Computed values

monoclinic Bi2SSb2SeTe4 (space group Cm) (+1% uniaxial strain along [001]) was studied in optPBE-vdW, where its calculated bandgap energy equals 0.4 eV.

MgScInS4 (space group Imma) was studied in DFT (LDA), where its calculated bandgap energy equals 0.5 eV.

Within OFR2, tetragonal CsRb<sub>2</sub>ReO<sub>4</sub> (space group I-4) (+2.4% biaxial strain in the (001) plane) is found to have a calculated bandgap energy of 2.1 eV.

Within hybrid DFT (HSE06), monoclinic Si<sub>3</sub>GeC<sub>6</sub> (space group Cm) (+1.5% biaxial strain in the (100) plane) is found to have a calculated bandgap energy of 1.5 eV.

triclinic RbCdYBr<sub>3</sub>Cl<sub>3</sub> (space group P1) was studied in r2SCAN0, where its calculated bandgap energy equals 6.0 eV.

La2TeSeO6F2 (space group P1) was studied in DFT (r2SCAN), where its calculated bandgap energy equals 4.4 eV.

Within DFT (PBEsol), rhombohedral ScZnAlO<sub>4</sub> (space group R3m) (+2.4% uniaxial strain along [0001], other dimensions held) is found to have a calculated bandgap energy of 3.0 eV.

Within hybrid DFT (HSE06), hexagonal HfVCN (space group P-6m2) (on the lattice of HfNbCN) is found to have a calculated bandgap energy of 0.0 eV.

orthorhombic Ir<sub>2</sub>In<sub>2</sub>B (space group Immm) (at 1.5 GPa) was studied in hybrid DFT (HSE06), where its calculated bandgap energy equals 0.0 eV.

rhombohedral W<sub>4</sub>Mo<sub>3</sub> (space group R3m) was studied in SOGGA11, where its calculated bandgap energy equals 0.0 eV.

Within r2SCAN0, rhombohedral ZnCd<sub>3</sub>Te<sub>4</sub> (space group R3m) is found to have a calculated bandgap energy of 2.5 eV.

Within WC, monoclinic Mg<sub>5</sub>NbO<sub>6</sub> (space group C2/m) (remark: doubtful: a missing or small moment may come from starting with too little spin, or none) is found to have a calculated bandgap energy of 0.0 eV.

Within vdW-DF-cx, SrMg2F6 (space group P-31m) is found to have a calculated bandgap energy of 7.1 eV.

tetragonal KGaSnS<sub>4</sub> (space group I-4) (-0.75% biaxial strain in the (001) plane) was studied in DFT (LDA), where its calculated bandgap energy equals 2.5 eV. When unstrained KGaSnS4 (cubic, Pa-3) is measured, the band gap is 2.1 eV.

trigonal HfZr<sub>3</sub>CN<sub>3</sub> (space group P3m1) was studied in DFT (r2SCAN), where its calculated bandgap energy equals 0.0 eV.

Within PBEsol0, rhombohedral ZnSiN<sub>2</sub> (space group R3m) (on the lattice of ZnGeN2) is found to have a calculated bandgap energy of 2.2 eV.

tetragonal Pd<sub>8</sub>Al (space group I4/mmm) was studied in DFT (PBEsol), where its calculated bandgap energy equals 0.0 eV.

hexagonal WNi<sub>3</sub> (space group P6<sub>3</sub>/mmc) was studied in DFT (r2SCAN), where its calculated bandgap energy equals 0.0 eV.

trigonal Si<sub>3</sub>C (space group P3m1) (at 9 GPa) was studied in hybrid DFT (HSE06), where its calculated bandgap energy equals 0.0 eV.

Within M06-2X, triclinic Sc<sub>3</sub>CuO<sub>6</sub> (space group P-1) is found to have a calculated bandgap energy of 5.5 eV.

Within DD-PBE0, monoclinic Li2LuYSe4 (space group P2/m, #10) is found to have a calculated bandgap energy of 2.6 eV.

Within DFT (r2SCAN), tetragonal CaCo<sub>2</sub>Si<sub>2</sub> (space group I4/mmm) (on the lattice of CaAg2Si2) is found to have a calculated bandgap energy of 0.0 eV.

Within DFT (PBEsol), NbCrCo (space group Imma) is found to have a calculated bandgap energy of 0.0 eV.

ZrTaNbRu3 (space group P4mm) was studied in hybrid DFT (HSE06), where its calculated bandgap energy equals 0.0 eV.

Within optB88-vdW, LaPdZnPb2 (space group I-4m2) is found to have a calculated bandgap energy of 0.0 eV.

Within DFT (r2SCAN), tetragonal Au<sub>4</sub>Cr (space group I4/m) (remark: not the ground state) is found to have a calculated bandgap energy of 0.0 eV.

tetragonal Li<sub>3</sub>TaO<sub>4</sub> (space group I-42m) was studied in hybrid DFT (HSE06), where its calculated bandgap energy equals 7.0 eV. Measurements on Li3TaO4 (alloy, Fm-3m) find a band gap of 4.65 eV.

monoclinic Cs<sub>4</sub>AuHCl<sub>2</sub> (space group P2/m) (+1.5% uniaxial strain along [010], other dimensions held) was studied in DFT (PBEsol), where its calculated bandgap energy equals 2.2 eV.

Within evGW0@r2SCAN, ZnHgC4N4Se3S (space group P1) is found to have a calculated bandgap energy of 4.5 eV.

Within GLLB-SC, PtSiS (space group Pca21) (at 15 GPa) is found to have a calculated bandgap energy of 2.1 eV.

hexagonal LiBa<sub>2</sub>CuAs<sub>2</sub> (space group P-6m2) (on the lattice of LiBa2CuSb2) was studied in DFT (r2SCAN), where its calculated bandgap energy equals 0.3 eV.

hexagonal LaLiO<sub>2</sub> (space group P6<sub>3</sub>/mmc) was studied in HISS, where its calculated bandgap energy equals 5.2 eV.